Computed values

We ran LDA on TaO2 [P-3m1] and found that its E_form is -2.67 eV/atom.
We ran MACE-MPA-0 (machine-learned potential) on Ag7AuCd2Sb [Cm] and found that its GH is 19.39 GPa, its E_VRH is 53.47 GPa, its Poisson's ratio (Voigt–Reuss–Hill average) is 0.379, its vL (polycrystal) is 3.122 km/s, its polycrystalline transverse sound velocity is 1.378 km/s and its Debye temperature derived from elastic moduli is 172.9 K.
We ran WC on NaClF [I4/mmm] and found that its E_form is -2.02 eV/atom.
When PtCo3Ga4 [R3] is calculated with SevenNet-l3i5 (machine-learned potential), the GH is 51.08 GPa, the E_VRH is 137.9 GPa, the c11 is 211.8 GPa, the c12 is 115.0 GPa, the c13 is 121.7 GPa and the c33 is 240.7 GPa.
When MgHg2Zn3Te6 [Pmm2] (3 GPa) is calculated with AM05, the calculated bandgap is 0.67 eV.
We ran r2SCAN on In3NAsSb [Cm] and found that its calculated bandgap is 0.00 eV.
When CS14 [R-3m] ((0001) plane strained biaxially by +3%) is calculated with PET-OMAD-S+D3(BJ) (machine-learned potential), the strain-induced change in total energy is 2.943 meV per atom and the ⟨σ∥⟩ (tension positive) is 0.634 GPa.
When monoclinic WO3 [P2_1/c] ((010) plane strained biaxially by +1.5%) is calculated with HSE06 (remark: doubtful), the hole effective mass mh* harmonically averaged over directions is 1.527 m_0.
We ran r2SCAN on In2Cu2Hf2Se5S [Pm] (+1.5% strain applied along the [100] axis) and found that its strain-induced change in total energy is 0.409 meV per atom and its applied uniaxial stress (σ > 0 for tension) is 0.400 GPa.
We ran PET-OMat-S (machine-learned potential) on InGaZnO4 [R3m] (+3% biaxial strain parallel to (11-20), zero out-of-plane strain) and found that its strain-induced change in total energy is 21.73 meV per atom and its ⟨σ∥⟩ (tension positive) is 8.927 GPa.
When LiAcFeH6 [P3m1] (-1.5% strain applied along the [0001] axis) is calculated with B3LYP, the calculated minimum direct energy gap is 3.118 eV.
We ran M06-SX on MgHg5Te6 [P3m1] (+1.5% strain along [11-20], no Poisson relaxation) and found that its calculated minimum direct energy gap is 0.344 eV.
When WMo2CrC4 [Amm2] is calculated with HSE06, the calculated bandgap is 0.00 eV.
We ran HISS on SrLaRu2Ge2 [P4mm] and found that its lowest zone-center optical phonon frequency (negative if imaginary) is 99.69 cm-1.
We ran r2SCAN on TlCuO2 [P6_3/mmc] ((0001) plane strained biaxially by +3%) (remark: doubtful: the average over energy may be far from the value at the Fermi level itself, and can even change the other way) and found that its D(E) averaged from about 0.2 eV below to about 0.2 eV above EF is 0.659 states/eV per atom.
We ran PBEsol on Ba2Ca2Ag4BiSb3 [Cm] and found that its D(E) averaged from about 0.4 eV below to about 0.4 eV above EF is 0.113 states/eV per atom.
When La2Au3Al4Ge [P-4m2] (-1% strain applied along the [100] axis) is calculated with PET-OMat-S (machine-learned potential), the cell volume per atom is 20.9 Å^3/atom.
When AgCuAl2S4 [I-42m] is calculated with SOGGA, the calculated minimum direct energy gap is 1.308 eV.
When NbSn2Se2Te4 [P3m1] is calculated with PET-OMat-S (machine-learned potential) (remark: doubtful: it includes the strain energy of another functional's geometry), the E_form is -0.17 eV/atom.
We ran PBEsol on MnNiZn6 [I4/mmm] (at 12 GPa) and found that its cell volume per atom is 11.8 Å^3/atom.
When CuTl5 [P4/mmm] is calculated with SevenNet-0 (machine-learned potential), the GH is 2.26 GPa, the E_VRH is 6.63 GPa, the c11 is 40.17 GPa, the c12 is 31.57 GPa, the c13 is 26.20 GPa and the c33 is 30.21 GPa.
We ran HSE06 on Ru4Cu2NiAl7 [C2/m] and found that its D(E) averaged from about 0.4 eV below to about 0.4 eV above EF is 0.253 states/eV per atom.
We ran r2SCAN+D3(BJ) on C28H30O2S2 [P-1] (at 3 GPa) and found that its lattice parameter a is 4.622 Å, its cell length b is 7.499 Å, its unit-cell parameter c is 14.40 Å, its theoretical density is 1.557 g/cm3, its average nearest-neighbor distance is 1.164 Å and its distance from sulfur to the closest atom in its first coordination shell is 1.693 Å. In the lab, C28H30O2S2 (P-1) shows a = 5.118, b = 7.873, c = 15.815 Å (single crystal, 293 K, single-crystal X-ray diffraction, on the paper's own axes).
We ran r2SCAN on Hf2TiTaO8 [C2/m] and found that its cell volume per atom is 11.9 Å^3/atom.
We ran PBEsol+DMFT on CoGaAl [P4_2/mmc] (+2% strain applied along the [001] axis) and found that its largest long-lived d-shell local moment in the paramagnetic state is 0.118 Bohr magnetons, its maximum short-time (τ = 0) d-shell moment is 1.345 Bohr magnetons and its quasi-particle mass in units of the bare band mass is 1.232.
When Sr2SnBr8 [C2/m] is calculated with revTPSS, the cell volume per atom is 34.1 Å^3/atom.
We ran PBEsol+SOC on LaCo [P63/mmc] (-1% biaxial strain in the (0001) plane) (remark: doubtful) and found that its magnetization M is 0.25 μB per atom.
When In4Al2Sb3As3 [P-4m2] ((001) plane strained biaxially by -1.2%) is calculated with HSE06 (remark: doubtful), the optical constant k at λ = 589 nm is 0.554.
We ran vdW-DF3-opt1 on Ti3Mn8Al [P3m1] and found that its calculated bandgap is 0.00 eV.
When Zn7Se6Te [R3m] is calculated with Stillinger-Weber (force field), the B0 is 72 GPa.
We ran PBEsol on Ti3AuIn2 [P4/mmm] ((001) plane strained biaxially by +1.5%) and found that its D(E) averaged from about 0.2 eV below to about 0.2 eV above EF is 0.897 states/eV per atom, its strain-induced change in total energy is 3.920 meV per atom and its ⟨σ∥⟩ (tension positive) is 2.396 GPa.
We ran SevenNet-0 (machine-learned potential) on HfAuF6 [R-3] and found that its cell volume per atom is 17.0 Å^3/atom.